Computed values

crystal & symmetry & system & measured & theory & remark & result \\
\hline
D023-ZrGa₃ & I4/mmm & (100)-oriented surface, 6.0 Å film & - & WC & - & electronic density of states near the Fermi level (within about 0.2 eV) 0.425 states/eV per atom \\
hexagonal Y₂O₃ & P3̄m1 & - & Y2O3 (Ia-3): band gap = 5.6 eV (approximate value) & HSE06@PBE & - & theoretical energy gap 5.90 eV \\
palladium nickel silicide (PdNiSi₂) & Pmn2₁ & Ag_Pd, 1 in 8 & - & AM05 & - & electronic density of states near the Fermi level (within about 0.4 eV) 0.311 states/eV per atom \\
BeZnO2 & P3m1 & Cu substituting for Be, 1 in 9 & - & DFT (PBE) & - & ΔE_sub 4.36 eV \\
Pb3Se2Te & Immm & neutral Te vacancy, 30-atom cell & - & r2SCAN meta-GGA & - & theoretical width of the largest electronic gap close to E_F 0.538 eV; theoretical energy of the lowest unoccupied state relative to the highest occupied state 0.309 eV \\
Ga₂AlAsSb₂ & P3m1 & Te_Sb (next to 3 Al and 1 Ga), 1 in 8 & - & r2SCAN meta-GGA & doubtful: it includes the strain energy of another functional's geometry & ΔE_sub 0.16 eV \\
aluminum tin oxide (Al₄SnO₈) & C2/m & Pb_Al (6-fold site), 8.33% Pb & - & AM05 & - & net spin magnetic moment per cell 0.926 μ_B; highest spin moment of any atom 0.252 μ_B \\
rhodium germanide (RhGe) & Pnma & (100)-oriented surface, 8.5 Å film & - & DFT (PBEsol) & - & electronic density of states near the Fermi level (within about 0.2 eV) 0.665 states/eV per atom \\
ordered Mg₀.₅Zn₀.₅O & P4̄m2 & neutral V_Zn, 32-atom cell & - & DFT-LDA & - & average outward relaxation of the first-neighbor shell around the defect 0.234 Å; largest atomic shift in the host crystal 0.238 Å \\
α-TiNI & - & - & volume = 20.68 Å³/atom (diffraction) & PBE+D3(BJ) & - & volume per atom 20.4 A^3/atom \\
intermetallic Fe₂CoMn & P4/mmm & (110)-oriented surface, 7.8 Å film & - & DFT (PBEsol) & - & γ_surf 2.96 J/m2 \\
wurtzite CuCl & P6₃mc & (101̄0)-oriented surface, 13.3 Å film & - & DFT (PBE) & - & ionization energy 5.34 eV \\
CuPt-ordered GaP₀.₅As₀.₅ & - & (112̄0)-oriented surface, 11.8 Å film & - & DFT (PBEsol) & - & electron affinity 4.20 eV \\
tantalum niobium silicide (Ta₂NbSi₆) & C222 & Hf_Nb, 1 in 4 & - & DFT (PBE) & - & ΔE_sub 0.19 eV \\
Al2CTe & R3m & - & - & HSEsol & - & theoretical energy gap 0.43 eV \\
VO₂(R) & - & - & formation enthalpy = -713 kJ/mol (tetragonal) & revPBE & doubtful: it includes the strain energy of another functional's geometry & E_form -2.28 eV/atom \\
ordered Hf₀.₇₅Zr₀.₂₅N & Pm3̄m & - & - & DFT (PBE) & - & electronic density of states near the Fermi level (within about 0.4 eV) 0.308 states/eV per atom \\
SiSn & P63mc & (11-20) surface, 8.5 Å film, hydrogen-capped & - & HSE06@PBE & - & theoretical energy gap 2.07 eV \\
intermetallic LiCoSc₂ & Fm3̄m & - & - & r2SCAN meta-GGA & - & lattice constant a 6.414 Å \\
ordered W₀.₅Mo₀.₅ & Cmmm & - & - & DFT (PBE) & - & lattice constant a 3.173 Å; cell length b 4.490 Å; lattice parameter c 4.483 Å; calculated density 14.55 g cm⁻³; avg. NN distance r_NN 2.746 Å; minimum interatomic distance 2.746 Å \\
intermetallic RuNi & P4/mmm & (110)-oriented surface, 5.4 Å film & - & SevenNet-l3i5 (machine-learned potential) & - & γ_surf 2.34 J/m2 \\
intermetallic LiSc & P4/nmm & (100)-oriented surface, 8.0 Å film & - & DFT (PBEsol) & - & electron work function 3.01 eV \\
chromium manganese arsenide (CrMnAs₂) & - & thin film exposing the (010) face, about 12 Å thick (on the ordered crystal's own axes), with V for the outermost Cr & - & DFT (PBEsol) & - & net magnetic moment μ 0.79 μ_B/atom \\
CrB-type CaSi & Cmcm & Sb_Si, 1 in 16 & - & PET-MAD-S 1.6 (machine-learned potential) & - & ΔE_sub -0.45 eV \\